Simulation summary

- triclinic Cu2CdIn2Se5 (copper cadmium indium selenide) (P1): LC-ωPBE theoretical maximum bandgap in the neighbourhood of the Fermi energy 5.223 eV, theoretical energy of the lowest unoccupied state relative to the highest occupied state 5.223 eV
- rhombohedral GeBi2Te4 (R-3m), Ta on the Ge site (TaGe), 1/4 substitution: r²SCANh theoretical maximum bandgap in the neighbourhood of the Fermi energy 0.421 eV, theoretical energy of the lowest unoccupied state relative to the highest occupied state 0.168 eV, total spin moment per cell 3 Bohr magnetons, maximum site-projected spin moment 1.846 Bohr magnetons [measured: undoped GeBi2Te4 (R-3m): band gap 0.18 eV]
- monoclinic In4Ga3P3As4 (Cm): HISS theoretical maximum bandgap in the neighbourhood of the Fermi energy 1.003 eV, theoretical energy of the lowest unoccupied state relative to the highest occupied state 1.003 eV
- monoclinic Mg2Cd2Se3Te (Cm), Cu on the Cd site (CuCd) (next to 4 Se), 1/8 substitution: DD-RSH-CAM (remark: doubtful) theoretical maximum bandgap in the neighbourhood of the Fermi energy 2.020 eV, theoretical energy of the lowest unoccupied state relative to the highest occupied state 2.020 eV
- tetragonal zircon BiVO4 (I41/amd): M08-HX theoretical maximum bandgap in the neighbourhood of the Fermi energy 7.033 eV, theoretical energy of the lowest unoccupied state relative to the highest occupied state 7.033 eV
- zinc-blende MgTe, Bi on the Mg site (BiMg), 1/16 substitution: r2SCAN theoretical maximum bandgap in the neighbourhood of the Fermi energy 1.943 eV, theoretical energy of the lowest unoccupied state relative to the highest occupied state 0.000 eV [measured: undoped MgTe (F-43m): band gap 3.5 eV (quoted in the Experimental column of Table 1)]
- monoclinic HfPt3S3Se5 (Cm), neutral S monovacancy (VS) (site 3 of 3), cell size N_atoms = 24: HSE06+D3(BJ) (remark: doubtful: the run may have ended in a false, metastable or unconverged electronic or spin state) theoretical maximum bandgap in the neighbourhood of the Fermi energy 0.511 eV, theoretical energy of the lowest unoccupied state relative to the highest occupied state 0.000 eV
- tetragonal RbNaS (rubidium sodium sulfide) (P4/nmm), Zn on the Na site (ZnNa), 1/8 substitution: N12 theoretical maximum bandgap in the neighbourhood of the Fermi energy 1.980 eV, theoretical energy of the lowest unoccupied state relative to the highest occupied state 0.000 eV
- CuPN2 (I-42d), Fe substituting for P, 1 in 8: r2SCAN theoretical maximum bandgap in the neighbourhood of the Fermi energy 0.761 eV, theoretical energy of the lowest unoccupied state relative to the highest occupied state 0.000 eV
- monoclinic ordered PbSe0.4Te0.6 (C2/m): HSE06 theoretical maximum bandgap in the neighbourhood of the Fermi energy 0.970 eV, theoretical energy of the lowest unoccupied state relative to the highest occupied state 0.970 eV
- GaAlSe2, Bi substituting for Se (next to 3 Ga) in a sheet, 12.5% Bi: r2SCAN theoretical maximum bandgap in the neighbourhood of the Fermi energy 1.167 eV, theoretical energy of the lowest unoccupied state relative to the highest occupied state 0.000 eV
- triclinic MgMnVP2O8F2 (P-1): HSE06 (remark: doubtful) theoretical maximum bandgap in the neighbourhood of the Fermi energy 1.643 eV